Computed values

Li4Zn4As3P (#215) by DFT (PBEsol) => polycrystalline longitudinal elastic wave velocity v_l 5.226 km s⁻¹, polycrystalline shear wave velocity 3.190 km s⁻¹, Debye temperature from elastic wave velocities 411.9 K
rock-salt BaS (#225) by DFT-LDA => polycrystalline longitudinal elastic wave velocity v_l 4.385 km s⁻¹, polycrystalline shear wave velocity 2.453 km s⁻¹, Debye temperature from elastic wave velocities 259.1 K
antiperovskite Ti3InC (#221) by PET-OMAD-S (machine-learned potential) => polycrystalline longitudinal elastic wave velocity v_l 6.447 km s⁻¹, polycrystalline shear wave velocity 3.610 km s⁻¹, Debye temperature from elastic wave velocities 487.2 K
Y3AgIr2 (P-3m1) by DFT-LDA => polycrystalline longitudinal elastic wave velocity v_l 4.213 km s⁻¹, polycrystalline shear wave velocity 2.064 km s⁻¹, Debye temperature from elastic wave velocities 255.5 K
TaMo (#221) by PET-OMAD-S (machine-learned potential) => polycrystalline longitudinal elastic wave velocity v_l 4.503 km s⁻¹, polycrystalline shear wave velocity 1.943 km s⁻¹, Debye temperature from elastic wave velocities 257.7 K
NaLi5S3 (#44) by DFT (PBEsol) => polycrystalline longitudinal elastic wave velocity v_l 6.392 km s⁻¹, polycrystalline shear wave velocity 3.733 km s⁻¹, Debye temperature from elastic wave velocities 484.0 K
CsCl-type ScAg by PET-OMAD-S (machine-learned potential) => polycrystalline longitudinal elastic wave velocity v_l 4.420 km s⁻¹, polycrystalline shear wave velocity 2.213 km s⁻¹, Debye temperature from elastic wave velocities 275.4 K
MgCdTe2 (#115) by DFT (PBEsol) => polycrystalline longitudinal elastic wave velocity v_l 3.393 km s⁻¹, polycrystalline shear wave velocity 1.615 km s⁻¹, Debye temperature from elastic wave velocities 167.3 K
half-Heusler MgCuBi by PET-OMAD-S (machine-learned potential) => polycrystalline longitudinal elastic wave velocity v_l 3.572 km s⁻¹, polycrystalline shear wave velocity 1.968 km s⁻¹, Debye temperature from elastic wave velocities 236.0 K
Au (#225) by PET-OMAD-S (machine-learned potential) => polycrystalline longitudinal elastic wave velocity v_l 3.089 km s⁻¹, polycrystalline shear wave velocity 0.954 km s⁻¹, Debye temperature from elastic wave velocities 126.0 K [lab value: longitudinal speed of sound 3.24 km/s (polycrystal, 295 K), transverse speed of sound 1220 m/s, Debye temperature 170 K (approximate)]
SrPbMo2O8 (#82) by DFT (PBEsol) => polycrystalline longitudinal elastic wave velocity v_l 4.400 km s⁻¹, polycrystalline shear wave velocity 2.259 km s⁻¹, Debye temperature from elastic wave velocities 308.5 K
SrIr2 (#227) by PET-OMAD-S (machine-learned potential) => polycrystalline longitudinal elastic wave velocity v_l 4.035 km s⁻¹, polycrystalline shear wave velocity 1.966 km s⁻¹, Debye temperature from elastic wave velocities 248.4 K [lab value: Debye temperature 214 K (cubic Laves phase C15 (MgCu2 type), ceramic, calorimetric, specific heat)]
coloradoite (HgTe), at 2 GPa by DFT (PBEsol) => polycrystalline longitudinal elastic wave velocity v_l 2.915 km s⁻¹, polycrystalline shear wave velocity 1.278 km s⁻¹, Debye temperature from elastic wave velocities 133.7 K [lab value: HgTe (F-43m) at ambient pressure: longitudinal speed of sound 2.76 km/s (298 K); HgTe (zincblende, F-43m) at ambient pressure: Debye temperature 148 K (calorimetric, low-temperature limit)]
rock-salt ScBi by PET-OMAD-S (machine-learned potential) => polycrystalline longitudinal elastic wave velocity v_l 3.617 km s⁻¹, polycrystalline shear wave velocity 2.085 km s⁻¹, Debye temperature from elastic wave velocities 232.2 K
NiSe2 (#205) by PET-OMAD-S (machine-learned potential) => polycrystalline longitudinal elastic wave velocity v_l 4.795 km s⁻¹, polycrystalline shear wave velocity 2.551 km s⁻¹, Debye temperature from elastic wave velocities 333.3 K [lab value: Debye temperature 297 K (calorimetric, low-temperature limit)]
B20 FeSi, at 12 GPa by DFT (PBEsol) => polycrystalline longitudinal elastic wave velocity v_l 8.809 km s⁻¹, polycrystalline shear wave velocity 5.069 km s⁻¹, Debye temperature from elastic wave velocities 772.3 K [lab value: FeSi (B20, P213) at ambient pressure: Debye temperature 680 K (from elastic constants)]